Computed values

DFT (r2SCAN) run on BaSrMg2Bi4 (space group I4mm) finished: average volume per atom = 33.5 Å^3/atom
DFT-PBEsol run on Pu3Al (space group P4mm) finished: electronic density of states near the Fermi level (within about 0.4 eV) = 2.464 states/eV per atom, maximum local spin moment = 3.556 μ_B
r²SCAN+D3(BJ) run on MgRhCu2 (space group P4/mmm), neutral N interstitial, 32-atom cell finished: electronic density of states near the Fermi level (within about 0.4 eV) = 0.381 states/eV per atom
vdW-DF3-opt1 run on BaNiZnAs2 (space group I-4m2), (100) surface, 4.1 Å film finished: E_vac − E_F = 4.36 eV
DFT-PBEsol run on Fe4Ir, (110) film, about 9 Å thick ({310} on the underlying cubic axes), with Ru for the outermost Fe finished: mean nearest-neighbour (NN) spacing = 2.437 Å, vertical height h between the lowest and highest atoms = 8.253 Å, substituent–host NN distance in the slab = 2.393 Å
DFT (LDA) run on Hf5CN4 (space group I4/mmm) finished: electronic density of states near the Fermi level (within about 0.2 eV) = 0.271 states/eV per atom
DFT (LDA) run on Ca2Ga2O5 (space group Ima2), P substituting for Ga (6-fold site), 1 in 8 (remark: doubtful: it includes the strain energy of another functional's geometry) finished: energy of substitution = 2.76 eV
DFT (r2SCAN) run on HgZn4S2Te3 (space group R3m), (11-20)-oriented surface, 4.1 Å film finished: calculated direct gap E_g,dir = 2.593 eV
r²SCAN+D3(BJ)-ATM run on CZTSe (space group I-42m), Rh_{Sn} defect, 1 in 4 finished: energy of substitution = 1.43 eV
DFT-PBEsol run on MnFe2Ge, (110) film, about 8 Å thick, with Ru for the outermost Fe (remark: doubtful: the cells may be in different spin or electronic states, so their differences needn't come from the stated change) finished: electronic density of states near the Fermi level (within about 0.2 eV) = 1.024 states/eV per atom, spin polarization around the Fermi energy = 1.62 %, maximum local spin moment = 2.136 μ_B
HSE03 run on uranium oxytelluride (space group P4/nmm), S_{O} defect, 1 in 8 finished: total spin moment per cell = 16.34 μ_B, maximum local spin moment = 1.709 μ_B
MS0 run on Ba3ScPb2O9 (space group P-3m1), Sb_{Pb} defect, 1 in 4 (remark: doubtful: it includes the strain energy of another functional's geometry) finished: energy of substitution = -4.56 eV
DFT (r2SCAN) run on rock-salt indium monoselenide finished: lattice constant a = 5.859 Å, calculated density = 6.400 g cm⁻³, mean nearest-neighbour (NN) spacing = 2.929 Å, average distance d_avg from In to the 6 nearest atoms = 2.929 Å [expt.: InSe (phase not stated): density = 5.55 g/cm³]
DFT (r2SCAN) run on Sn3Ge7Si2 (space group C2), V_{Sn} (q = 0) defect (next to 2 Ge and 2 Sn), 36-atom cell, from the pure elements finished: formation enthalpy = 1.46 eV
hybrid DFT (HSE06) run on Na6S2O9 (space group I4/mmm), V_{O} (q = 0) defect (6-fold site), 34-atom cell finished: calculated maximum gap around the Fermi energy = 2.546 eV, calculated energy of the lowest unoccupied state relative to the highest occupied state = 2.049 eV
DFT (LDA) run on MnRh6Al5 (space group Cmmm), (010) surface, 18.9 Å film finished: magnetic moment = 0.36 μB per atom
DFT (r2SCAN) run on FeSeS (space group P213), (001) surface, 5.5 Å film finished: E_vac − E_CBM = 4.26 eV
DFT-PBEsol run on Fe7Co (space group P-6m2), (11-20)-oriented surface, 6.1 Å film (remark: doubtful) finished: magnetic moment = 1.00 μB per atom
r²SCAN+rVV10 run on Y2CN2O2 (space group P-3m1) finished: calculated energy gap = 4.26 eV
DFT (LDA) run on L12 titanium trialuminide (space group Pm-3m) finished: electronic density of states near the Fermi level (within about 0.4 eV) = 0.552 states/eV per atom
DSH run on Cs2PtSSe (space group Imm2) finished: calculated maximum gap around the Fermi energy = 3.055 eV, calculated energy of the lowest unoccupied state relative to the highest occupied state = 3.055 eV
rVV10 run on TiCr2S6 (space group C2/m) finished: calculated density = 3.484 g cm⁻³, mean nearest-neighbour (NN) spacing = 2.373 Å, lattice constant a = 12.44 Å, lattice parameter b = 3.396 Å, c lattice constant = 8.070 Å, conventional unit cell angle β = 105.7 °
hybrid DFT (HSE06) run on monoclinic barium carbonate finished: calculated maximum gap around the Fermi energy = 6.258 eV, calculated energy of the lowest unoccupied state relative to the highest occupied state = 6.258 eV
HSE12s run on Pd6SnTe2 (space group I4mm), (100)-oriented surface, 8.0 Å film (remark: doubtful: it includes the strain energy of another functional's geometry) finished: E_surf = 0.86 J/m^2
hybrid DFT (HSE06) run on Ba2NiBiO6 (space group Fm-3m), Ge_{Ni} defect, 1 in 4 (remark: doubtful: it includes the strain energy of another functional's geometry) finished: energy of substitution = -2.99 eV
BEEF-vdW run on La2PdCu3 (space group Fmmm) finished: electronic density of states near the Fermi level (within about 0.4 eV) = 0.651 states/eV per atom
r²SCAN+SOC run on ScPtAg (space group P4/nmm) finished: electronic density of states near the Fermi level (within about 0.4 eV) = 0.493 states/eV per atom
LC-ωPBE run on Cd3Zn4Se7 (space group R3), V_{Se} (q = 0) defect (next to 1 Cd and 3 Zn), 28-atom cell finished: calculated maximum gap around the Fermi energy = 6.228 eV, calculated energy of the lowest unoccupied state relative to the highest occupied state = 6.228 eV
HISS run on alpha-silicon nitride, Na_{Si} defect (site 2 of 2), 1 in 24 (remark: doubtful: the cell isn't fully relaxed) finished: calculated maximum gap around the Fermi energy = 3.900 eV, calculated energy of the lowest unoccupied state relative to the highest occupied state = 2.019 eV, total spin moment per cell = 3 μ_B, maximum local spin moment = 0.604 μ_B [expt.: undoped Si3N4 (P31c): optical gap = 5.6 eV (powder, diffuse reflectance edge)]
DFT-PBEsol run on silver(III) oxide (space group Fdd2), Pd_{Ag} defect, 1 in 12 finished: total spin moment per cell = 1 μ_B, maximum local spin moment = 0.344 μ_B
hybrid DFT (HSE06) run on LaRhAgGa2 (space group P4/nmm), (100)-oriented surface, 6.5 Å film finished: E_vac − E_F = 3.63 eV
hybrid DFT (HSE06) run on Fe6Co (space group R-3m) finished: electronic density of states near the Fermi level (within about 0.4 eV) = 0.422 states/eV per atom, spin polarization around the Fermi energy = -50.94 %, maximum local spin moment = 3.019 μ_B